Computed values

γ-GeTe [#62] by rev-vdW-DF2 => volume 27.0 Å^3/atom; vs lab value: GeTe (Fm-3m): volume = 27.16 Å³/atom (diffraction)
Mo2SSe3 [#156] by PBE0@PBE => calculated Eg (direct) 2.123 eV
InAlAs2 [#164] by r2SCAN (remark: doubtful: it includes the strain energy of another functional's geometry) => enthalpy of formation -0.01 eV per atom
Co5Pd [Cm], no spin by PBEsol => lattice parameter a 9.151 angstrom, lattice parameter b 2.499 angstrom, c 5.863 angstrom, calculated density 10.30 g/cm^3, mean distance to the closest neighbouring atom 2.389 angstrom
WNiBa2S6 [#225] by revPBE => electronic density of states near the Fermi level (within about 0.2 eV) 0.360 states/eV per atom
Cd2Zn3S5 [R3m], +3.6% biaxial strain in the (0001) plane by PET-OMAD-S (machine-learned potential) => strain energy 19.32 meV/atom, mean in-plane stress σ∥ (positive = tensile) 3.896 GPa
Mo2SeTe3 [#156], +1% (0001) biaxial strain by LDA => calculated VBM–CBM gap 0.46 eV
Cd2Sn2SeTe3 [#6], in the unit cell of Sn2Ge2SeTe3 by PBEsol => electronic density of states near the Fermi level (within about 0.2 eV) 0.221 states/eV per atom
ZrLa4Si2O12 [#148], -1.6% (0001) biaxial strain by r2SCAN => calculated Eg (direct) 4.407 eV
In3Ni2 [#164], -1% (0001) biaxial strain by PBE (remark: doubtful) => strain energy 2.127 meV/atom
SnSb2Te4 [#119], uniaxial [001] strain of -1% by PET-OMAD-S (machine-learned potential) => strain energy 1.026 meV/atom, tension-positive uniaxial stress -1.040 GPa
GeSi3 [#160] by PBEsol (remark: without LO-TO splitting) => highest optical phonon frequency at Γ 491 cm⁻¹; vs lab value: Si0.75Ge0.25 (diamond-type random alloy, Fd-3m): highest zone-centre phonon = 502 cm⁻¹ (film, 300 K, Raman scattering)
CuNa3Br4 [#215] by PBE (remark: without LO-TO splitting) => highest optical phonon frequency at Γ 172 cm⁻¹
zinc-blende SiGe [#216] by PBE0 => calculated Eg (direct) 3.296 eV
ZnMgSe2 [#156] by LDA => direction-averaged hole mass mh (harmonic mean) 0.306 m_0, Hill shear modulus 18.01 GPa, modulus of elasticity (Hill average) 49.07 GPa, isotropic Poisson ratio (VRH) 0.362, speed of sound (longitudinal, polycrystalline) 4.418 km s⁻¹
AlGa2P3 [#156] by PBE0@PBE => calculated Eg (direct) 3.296 eV
ZnSiN2 [#160], under 5 GPa by r2SCAN => electron effective mass m* 0.27 m_0
Zr2SiN4 [Pm] by PBE (remark: doubtful: it includes the strain energy of another functional's geometry) => enthalpy of formation -1.29 eV per atom
Ti2WGe6 [C222], +3% biaxial strain in the (001) plane by r2SCAN+rVV10 => calculated VBM–CBM gap 0.00 eV
MoWTe4, nanosheet by HSE06@PBE => ionization potential (IP) 4.88 eV
ilmenite-type TiZnO3, uniaxial [11-20] strain of +0.8% by PBE => average Poisson strain -0.271 %
Fe4Ba2S3Se3 [#38], shear strain of +1.5% between the [010] and [001] directions by r2SCAN (remark: doubtful) => electronic density of states near the Fermi level (within about 0.4 eV) 0.535 states/eV per atom
BiSbTe3, nanosheet, isotropic in-plane strain of +1% by MACE-MPA-0+D3(BJ) (machine-learned potential) => softest optical mode frequency at q = 0 (negative if unstable) 43.72 cm⁻¹
Ca3AsSb [Pm-3m], +2.4% uniaxial strain along [110], other dimensions held by PET-OMat-S (machine-learned potential) => strain energy 3.761 meV/atom, tension-positive uniaxial stress 1.523 GPa
MoTiN2 [#187], +1.6% (0001) biaxial strain by LDA => volume 9.7 Å^3/atom
TiNbSi4 [#22] by optB88-vdW => electronic density of states near the Fermi level (within about 0.2 eV) 0.262 states/eV per atom
NiPt2Pd [#47], uniaxial [010] strain of -1.2% by EAM (force field) => volume 13.8 Å^3/atom
rutile HfO2 [#136], +3.6% (001) biaxial strain by MACE-MPA-0 (machine-learned potential) => strain energy 33.57 meV/atom, mean in-plane stress σ∥ (positive = tensile) 11.18 GPa
PtGeSi [#119] by PBEsol => volume 16.7 Å^3/atom
PbS, sheet by TPSS => electron affinity (EA) 2.61 eV
MnBaSb2 [#139], uniaxial [110] strain of +1.5%, laterally clamped by PBEsol => highest spin magnetic moment among all atomic sites 3.648 Bohr magnetons, strain energy 1.699 meV/atom, tension-positive uniaxial stress 1.256 GPa; vs lab value: MnBaSb2 (I4/mmm): ordered moment = 3.95 μB (for Mn, at 4 K, by neutron diffraction, on a single crystal)
NiCo2Fe3 [#65], +2% biaxial (001) strain at constant perpendicular cell length by PBE => electronic density of states near the Fermi level (within about 0.2 eV) 1.056 states/eV per atom, spin polarization around the Fermi energy -73.19 %, highest spin magnetic moment among all atomic sites 2.809 Bohr magnetons, mean in-plane stress σ∥ (positive = tensile) 6.702 GPa